DFT results

* NbCrCoNiO6 in Pna21, no. 33: r²SCAN+rVV10 bulk modulus 178 GPa
* Mo3Ni2Na2O12 in P-1, no. 2: r²SCAN+U bulk modulus 53 GPa
* CuSr2AsTe in P63/mmc, no. 194: r²SCAN+rVV10 bulk modulus 52 GPa
* Sn3InNi4 in Pmmn, no. 59: DFT-r2SCAN bulk modulus 121 GPa
* Ba6Mg23 in Fm-3m: DFT-PBEsol bulk modulus 26 GPa
* In4SbAs3 in P21/m: r²SCAN+rVV10 bulk modulus 27 GPa
* IrLaO3 in Pnma, no. 62: DFT-r2SCAN bulk modulus 202 GPa
* Sn4Rh2MnRb3O14 in P-1, no. 2: DFT-r2SCAN bulk modulus 65 GPa
* stibiotantalite (TaSbO4): DFT-r2SCAN bulk modulus 81 GPa
* alpha-BiB3O6 in C2: DFT-r2SCAN bulk modulus 52 GPa; vs experiment: bulk modulus = 38 GPa (high-pressure powder XRD)
* NiCoSi2 in P21, no. 4: DFT-r2SCAN bulk modulus 229 GPa
* Ti4In2N3 in R-3m, no. 166: DFT-r2SCAN bulk modulus 167 GPa
* KSc17Se25 in P1: DFT-r2SCAN bulk modulus 24 GPa
* C15 Pt2Ca in Fd-3m, no. 227: DFT-r2SCAN bulk modulus 148 GPa
* K3WS4 in Pnma: DFT-r2SCAN bulk modulus 19 GPa
* Ga5BeMg9Cu4LiTe20 in I-4, no. 82: r²SCAN+rVV10 bulk modulus 45 GPa
* MgMo3F20 in P-1: r²SCAN+U+rVV10 bulk modulus 18 GPa
* Ir13Co5Mn2 in P3m1, no. 156: DFT-r2SCAN bulk modulus 277 GPa
* W3Ta3Cs2Te4S8 in Pmm2, no. 25: DFT-r2SCAN bulk modulus 33 GPa
* magnesium tetrafluoroborate in C2/m, no. 12: r²SCAN+rVV10 bulk modulus 25 GPa
* La17GdCu6O36 in C2/m: r²SCAN+U bulk modulus 129 GPa
* Zr2SrN3 in P63/mmc, no. 194: DFT-r2SCAN bulk modulus 181 GPa
* TiZr2C3 in P-3m1, no. 164: DFT-r2SCAN bulk modulus 237 GPa
* Cd3Pm2F12 in P-3, no. 147: r²SCAN+rVV10 bulk modulus 119 GPa
* GaPtSi in P4/nmm, no. 129: DFT-r2SCAN bulk modulus 142 GPa
* CoLiGe2 in Fm-3m, no. 225: DFT-r2SCAN bulk modulus 114 GPa
* Ni4CaSr in F-43m, no. 216: DFT-r2SCAN bulk modulus 90 GPa
* AlLiCs2AsP in C2/m, no. 12: r²SCAN+rVV10 bulk modulus 25 GPa
* Ca2SiS4 in Fd-3m: DFT-r2SCAN bulk modulus 68 GPa
* Ga2ZnHf in I4/mmm, no. 139: DFT-r2SCAN bulk modulus 112 GPa
* CuLaI4 in P4/nbm, no. 125: r²SCAN+D4 bulk modulus 18 GPa
* NbCu3O4 in I23, no. 197: r²SCAN+U bulk modulus 75 GPa